Simulation summary

With HSE, we obtain for AlBAs2 (I-42d) a calculated minimum direct band gap of 1.43 eV, a calculated electronic band gap Eg with SOC included of 1.34 eV, a theoretical density of 4.37 g/cm3 and a decomposition energy (negative if stable) of 150 meV per atom.
With HSE, we obtain for YBe2VN4 (I-42m) a calculated minimum direct band gap of 3.57 eV and a calculated electronic band gap Eg with SOC included of 3.35 eV.
With HSE, we obtain for AlCdSbTe (R3m) a calculated minimum direct band gap of 1.78 eV.
Calculations on GeO₄W (C2/m) with HSE yield a calculated minimum direct band gap of 1.60 eV.
Calculations on ordered RbIn₀.₅Al₀.₅Sn₂ (P2₁) with HSE yield a calculated minimum direct band gap of 1.03 eV.
Calculations on AgCl (Pm-3m) with HSE yield a calculated minimum direct band gap of 3.68 eV. As measured, AgCl (Fm-3m) has a smallest direct gap of 5.15 eV.
With HSE, we obtain for La₂SiO₅ (lanthanum monosilicate) (P2₁/c) a calculated minimum direct band gap of 6.30 eV and a calculated electronic band gap Eg with SOC included of 6.22 eV. Measurements on it find an optical gap of 4.94 eV (undoped, indirect-allowed Tauc plot, diffuse reflectance).
With HSE, we obtain for FO₄PSn (Pnma) a calculated minimum direct band gap of 5.07 eV.
Calculations on As₃GaO₁₂TiTl₂ (Cc) with HSE yield a calculated minimum direct band gap of 2.85 eV.
Calculations on Al₄K₂SnTe₈ (P4) with HSE yield a calculated minimum direct band gap of 2.20 eV and a calculated electronic band gap Eg with SOC included of 1.92 eV.
Calculations on La₂O₂Te (lanthanum oxytelluride) (P-3m1) with HSE yield a calculated minimum direct band gap of 2.14 eV, a calculated electronic band gap Eg with SOC included of 1.73 eV, a theoretical density of 6.48 g/cm3 and a decomposition energy (negative if stable) of 108 meV per atom.
Calculations on AsInSe₃ (R3m) with r²SCAN+rVV10 yield a calculated minimum direct band gap of 1.07 eV.
Calculations on Na9CoSi6O18 (R-3) with HSE yield a calculated minimum direct band gap of 4.93 eV.
With HSE, we obtain for RaTiO3 (R3m) a calculated minimum direct band gap of 4.75 eV.
Calculations on InGa3N4 (Pmn21) with HSE yield a calculated minimum direct band gap of 2.35 eV and a calculated electronic band gap Eg with SOC included of 2.35 eV. When InGa3N4 (alloy, P63mc) is measured, the band gap is 2.55 eV (film, 105 nm, 295 K, optical transmission).
Calculations on SnSbSe (P3m1) with HSE yield a calculated minimum direct band gap of 0.42 eV.
Calculations on Al₂BeS₆Si (Cmc2₁) with HSE06+D3 yield a calculated minimum direct band gap of 2.84 eV, a theoretical density of 2.72 g/cm3 and a decomposition energy (negative if stable) of 179 meV per atom.
With HSE, we obtain for GaSe (P-6m2) a calculated minimum direct band gap of 1.75 eV and a calculated electronic band gap Eg with SOC included of 1.72 eV. As measured, GaSe (P-6m2) has a smallest direct gap of 2.13 eV (ε, single crystal, 4.2 K, magneto-optical absorption) and a band gap of 2.0 eV (300 K).
Calculations on IPd₆Rb₇Se₁₂ (R3m) with HSE yield a calculated minimum direct band gap of 1.33 eV, a theoretical density of 4.94 g/cm3 and a decomposition energy (negative if stable) of 75 meV per atom.
Calculations on Ag₂MgS₄Si (I-4) with HSE06+D3 yield a calculated minimum direct band gap of 3.31 eV, a theoretical density of 3.94 g/cm3 and a decomposition energy (negative if stable) of 18 meV per atom.
Calculations on As₂GaLiZn (P-4m2) with r²SCAN yield a calculated minimum direct band gap of 0.63 eV and a calculated electronic band gap Eg with SOC included of 0.53 eV.
Calculations on ordered Mg₀.₅Hg₀.₅As₄ (P2₁) with HSE yield a calculated minimum direct band gap of 0.71 eV.
Calculations on hexagonal zinc monosulfide with HSE yield a calculated minimum direct band gap of 3.35 eV, a theoretical density of 4.05 g/cm3 and a decomposition energy (negative if stable) of -602 meV per atom. When it is measured, the band gap is 3.91 eV (2H, 2 K, gap at Gamma) and the density is 4.09 g/cm³ (wurtzite 2H, X-ray density).
Calculations on CdGe₄O₁₂Si₃ (P6₃) with HSE yield a calculated minimum direct band gap of 4.73 eV and a theoretical density of 2.80 g/cm3.